Compound, Symmetry, Case, Theory, Remark, Result, lab value
InSbSe3, "R3m, rhombohedral", "sheet, 1 monolayer", LDA, -, theoretical smallest direct gap 1.243 eV, bulk InSbSe3 (Pnma): band gap 0.92 eV (optical measurement)
CoNiCu intermetallic, "Imm2, orthorhombic", "(010) facet, 9.0 Å thick", EAM (force field), -, surface energy 1.82 J/m², -
GeSb2Te4 (GST-124), "R3m, rhombohedral", "sheet, 1 monolayer", rev-vdW-DF2, doubtful, ionization potential 4.74 eV, -
BiTeI (bismuth tellurium iodide), -, "sheet, +0.75% in-plane biaxial strain", PBE, doubtful, electron affinity 4.25 eV, -
calcium aluminum silicide (CaAl2Si2), "P-3m1, trigonal", -, MS2, -, density of states within about 0.4 eV of the Fermi level 0.093 states/eV per atom, -
CuSn4AuBi4 intermetallic, "C2, monoclinic", "(100) facet, 13.2 Å thick", PBE, -, density of states within about 0.2 eV of the Fermi level 0.453 states/eV per atom, -
(010)-oriented ordered Sn0.5Si0.5O2 surface, "Cmmm, orthorhombic", 12.9 Å thick, MS2, -, ionization potential 7.45 eV, -
wurtzite zinc monoselenide, -, -, MACE-MPA-0 (machine-learned potential), -, volume 23.8 Å³ per atom, volume 22.39 Å³/atom (diffraction)
SiGe3O8, P3m1, -, SCAN, doubtful: it includes the strain energy of another functional's geometry, formation energy -1.94 eV per atom, -
1T-platinum ditelluride, -, "neutral Te-on-Pt antisite, 27-site supercell, μ_Te at the Te-rich limit", PBE+D3(BJ), doubtful, formation energy 0.83 eV, -
InAl2P2As, P3m1, "O substituting for P (next to 1 Al and 3 In), 1 in 8", PBE+D3(BJ), "doubtful: the moment doesn't fit the electron count, so bands are partly filled on this k-mesh", theoretical gap between filled and empty levels 0.000 eV, -
SiGeAsP, -, sheet, PBE0@PBE, -, electron affinity 3.32 eV, -